DFT results

Compound; Space group; Case; Functional; Remark; Result; expt.
Rb2LiAuH6; I4/mmm, No. 139; -; DFT (LDA); -; calculated smallest direct gap 2.422 eV; -
CsNbN2; Fd-3m; -; DFT-HSE06; -; "calculated smallest direct gap 2.619 eV; median of the optical transition energies 5.827 eV"; -
CsAlS2; C2/c, No. 15; -; PBE0-1/3; -; calculated smallest direct gap 5.807 eV; -
In5Ga3Se7S; P3m1, No. 156; +0.8% biaxial strain parallel to (0001); HSE06+D3; -; "calculated smallest direct gap 1.181 eV; strain energy 0.839 meV per atom; mean biaxial stress (tension positive) 0.698 GPa"; -
carbon disulfide; Pa-3, No. 205; -1.6% biaxial strain parallel to (001); SOGGA11-X; -; calculated smallest direct gap 6.078 eV; -
Ge6SnSe8; R-3, No. 148; -; DFT-HSE06; -; calculated smallest direct gap 0.943 eV; -
tin dioxide; C2/m, No. 12; -; GW (G0W0 from r2SCAN); -; calculated smallest direct gap 3.356 eV; SnO2 (tetragonal, P42/mnm): band gap 3.6 eV
KNaTl2Cl8; I-4, No. 82; uniaxial strain ∥ [100]: -1%; DFT-HSE06; -; calculated smallest direct gap 3.492 eV; -
trirutile LiNbWO6; -; -; GW (G0W0 from r2SCAN); -; "calculated smallest direct gap 3.975 eV; median of the optical transition energies 7.520 eV"; -
Li2CuSbS4; Pc, No. 7; -2% biaxial strain parallel to (001); PBEsol+D3(BJ); -; calculated smallest direct gap 0.940 eV; -
BiSbSe3; C2/m, No. 12; -; evGW@r2SCAN; -; calculated smallest direct gap 1.111 eV; -
Cu4Zn2SiGeSe4Te4; Amm2; -; DFT-HSE06; -; calculated smallest direct gap 0.446 eV; -
Y6ScGaN8; P2/m, No. 10; -; SOGGA11-X; -; "calculated smallest direct gap 3.021 eV; median of the optical transition energies 8.351 eV"; -
Ga7PAs4Sb2; R3m, No. 160; -; DFT-HSE06; -; calculated smallest direct gap 0.264 eV; -
RbCoO2; P63/mmc, No. 194; -; LDA (VWN); -; calculated smallest direct gap 0.961 eV; -
C22H15F2O6P; P1, No. 1; -; PBEsol+D3(BJ); -; calculated smallest direct gap 3.413 eV; -
ScSeF; Pmmn; -; HSE06+D3; -; calculated smallest direct gap 2.539 eV; -
TiPt3S8; C2/m, No. 12; -; DFT-HSE06; -; calculated smallest direct gap 1.143 eV; -
neon; Im-3m, No. 229; -; rMS-RPBEl; -; calculated smallest direct gap 13.15 eV; Ne (solid, Fm-3m): band gap 21.69 eV (0 K)
Ga4SbAs3; Cm, No. 8; uniaxial strain ∥ [001]: +3%; r2SCAN+SOC; doubtful: the gap is so narrow that the bands may be crossed or inverted; calculated smallest direct gap 0.044 eV; GaAs0.75Sb0.25 (alloy, F-43m): band gap 1.08 eV (film, 300 K, photoemission)
lutetium tantalate; Cmc21, No. 36; uniaxial strain ∥ [001]: +3%; TASK; -; calculated smallest direct gap 4.864 eV; -
SnSe2; R-3m; -; HSE06+D3; doubtful: two programs disagree under rev-vdW-DF2; calculated smallest direct gap 1.481 eV; SnSe2 (P-3m1): smallest direct gap 1.62 eV (optical measurement)
HfPtSe4; P1; -; HSE06+D3(BJ); -; calculated smallest direct gap 1.142 eV; -
Y3ScO6; R-3; -; DFT-HSE06; -; calculated smallest direct gap 6.202 eV; -
RbKBrI; P4/mmm, No. 123; -; PBE0@PBE; -; calculated smallest direct gap 5.885 eV; -
CsLiO8BrCl; R3m, No. 160; -; GW (G0W0 from PBEsol); -; "calculated smallest direct gap 6.593 eV; median of the optical transition energies 15.24 eV"; -
CuGaClBr3; P1, No. 1; -; DD-r2SCANH; -; calculated smallest direct gap 4.479 eV; -
C15H26O3S; P1, No. 1; P = 1 GPa; GW (G0W0 from HSE06); doubtful: the cell may not be fully relaxed; calculated smallest direct gap 7.500 eV; -
Cu4InGaAl2S8; Amm2, No. 38; +2% strain along the [100] axis, no transverse cell relaxation; DFT-PBEsol; -; calculated smallest direct gap 0.514 eV; -
Mg3Hg2STe4; R3m; -; SOGGA11-X; -; calculated smallest direct gap 2.933 eV; -
AgGaSe2O8; C2/m, No. 12; +3.6% strain along the [001] axis, no transverse cell relaxation; DFT-HSE06; -; "calculated smallest direct gap 3.591 eV; strain energy 1.871 meV per atom; uniaxial stress (+ tensile, − compressive) 1.471 GPa"; -
Ge2SeTe; P21/m, No. 11; -; HSE06@PBE; -; calculated smallest direct gap 0.585 eV; -